MgYNi2Bi2 [P-3m1]
functional: AM05
formation energy: -0.33 eV/atom

PdPtSi₂ [Pmc2₁]
functional: hybrid DFT (HSE06)
formation energy: -0.73 eV/atom

BaAs₂Bi [C2/m]
functional: vdW-DF-cx
remark: doubtful: it includes the strain energy of another functional's geometry
formation energy: -0.53 eV/atom

Mg₂RuIn₃ [R3̄m]
functional: hybrid DFT (HSE06)
formation energy: -0.06 eV/atom

titanium monoboride (TiB) [I4₁/amd]
functional: DFT (PBEsol)
formation energy: -0.87 eV/atom
experiment: TiB (orthorhombic, Pnma): formation enthalpy -160.2 kJ/mol (298 K)

ZrGa₂Al [P4/mmm]
functional: DFT (r2SCAN)
formation energy: -0.49 eV/atom

benitoite-type BaSi₄O₉
functional: SOGGA11
remark: doubtful: it includes the strain energy of another functional's geometry
formation energy: -2.56 eV/atom

YSn₂N₃ [I4/mmm]
functional: DFT (PBEsol)
formation energy: -0.28 eV/atom

HgGeO3 [R-3c]
functional: hybrid DFT (HSE06)
remark: doubtful: it includes the strain energy of another functional's geometry
formation energy: -1.00 eV/atom

SnTaS₃Se [P3m1]
functional: hybrid DFT (HSE06)
remark: doubtful: it includes the strain energy of another functional's geometry
formation energy: -0.69 eV/atom

InGa₅Sb₄As₂ [P1]
functional: PET-OMat-S (machine-learned potential)
formation energy: -0.17 eV/atom

BaSrH₃Br [C2/m]
functional: DFT (LDA)
formation energy: -1.18 eV/atom

AgGa₃As₂S₂ [P4̄m2]
functional: PET-MAD-S 1.6 (machine-learned potential)
formation energy: -0.51 eV/atom

CuAsS [Pmn2₁]
functional: SevenNet-l3i5 (machine-learned potential)
formation energy: -0.06 eV/atom
experiment: CuAsS (Pnma): formation enthalpy -64.3 kJ/mol (at 298 K, by electromotive force measurements)

Cd₂HgBe₂Te₅ [R3m]
functional: vdW-DF-cx
remark: doubtful: it includes the strain energy of another functional's geometry
formation energy: -0.21 eV/atom

ordered Ba₀.₅Sr₀.₅BiBS₄ [Cm]
functional: DFT (PBEsol)
formation energy: -0.96 eV/atom